DFT results

formula; symmetry; case; lab value; theory; remark; formation energy from the elements [eV/atom]
YNaTe4O10; P4_2/nbc; -; -; RPBE; -; -1.42
Cu2ZnSnSe4; I-42m; -; Cu2ZnSnSe4 (I-4): formation enthalpy = -391.91 kJ/mol (298 K, calorimetry from elements); GGA-PBE; -; -0.39
Rb4GeP4Se12; Pca2_1; -; -; GGA-PBEsol; -; -0.53
MoPt2-type VPt2; Immm; -; formation enthalpy = -111.6 kJ/mol (direct synthesis calorimetry at 1473 K); PET-OMat (a learned potential that was trained on PBE), at its own relaxed structure and not DFT's; -; -0.56
In2BP3O12; P6_3/m; -; -; HSE; -; -2.23
ZnSc2S4; Fd-3m; -; -; RPBE; -; -1.54
Pd3P2S8; P-3m1; -; -; revPBE; it relaxed far from the starting structure; -0.34
A15 Mo3Ga; Pm-3n; -; formation enthalpy = -66.4 kJ/mol (powder, high-temperature direct synthesis calorimetry); HSE06+D3; -; -0.22
KTaO3; Pm-3m; -; formation enthalpy = -1408 kJ/mol (perovskite, powder, calorimetry); revPBE; -; -2.49
zircon-type VGdO4; -; -; -; PBE0; -; -3.13
thiospinel Rh2CuS4; -; -; -; LDA; -; -0.56
Rh3Sc; Pm-3m; -; formation enthalpy = -207 kJ/mol (give or take 0.015, by direct synthesis calorimetry); LAK; -; -0.63
IrGe; Pnma; single point on the r2SCAN geometry; formation enthalpy = -66.21 kJ/mol (direct synthesis calorimetry); RPA; -; -0.32
cubic Laves phase Al2Ca; -; -; formation enthalpy = -100 kJ/mol; r²SCAN+D3; -; -0.37
AgIO3; Pca2_1; -; formation enthalpy = -42.02 kcal/mol (298 K); vdW-DF3-opt2; -; -0.39
monoclinic Sm2O3; -; -; formation enthalpy = -1823 kJ/mol (monoclinic, 298 K); BLYP; -; -3.53
RhLa; Cmcm; -; formation enthalpy = -113 kJ/mol, or -0.584 eV/atom (298 K, high temperature calorimetry); vdW-DF-cx; -; -0.69
C15 Laves phase Ir2Ce; -; -; -; r²SCAN+rVV10; -; -0.80
hexagonal ReB2; -; -; -; rVV10; -; -0.38
AlNiY; P-62m; -; -; MS2; -; -0.55
cubic Rb2TeBr6; -; -; -; BLYP; -; -1.06
In6S7; P2_1/m; -; -; r²SCAN+D4; -; -0.72
CuRb2Cl4; Cmce; -; -; rev-vdW-DF2; -; -1.53
Hg7InS6Cl5; P-1; -; -; revPBE; it relaxed far from the starting structure; -0.37
2H-MoSe2; P63/mmc; -; formation enthalpy = -234.4 kJ/mol (298 K, fluorine combustion calorimetry); SCAN; -; -0.69
TmNi2B2C; I4/mmm; -; -; optB86b-vdW; -; -0.56
Zn2P2S6; C2/m; -; -; r²SCAN+D3; -; -0.53
Ba2InSbSe5; Cmc21; -; -; MS2; -; -1.26
half-Heusler SnNiTi; -; -; -; BLYP; -; -0.48
orthorhombic GeS2; -; -; GeS2 (phase not stated): formation enthalpy = -0.4332 eV/atom (298 K); r²SCAN-L; -; -0.38
CoF2; P42/mnm; -; formation enthalpy = -692 kJ/mol (single crystal, 298 K); PBE+D3; D3 may have made this false; -1.70
CsNO3-II; -; -; formation enthalpy = -506 kJ/mol (298 K); BEEF-vdW; -; -1.02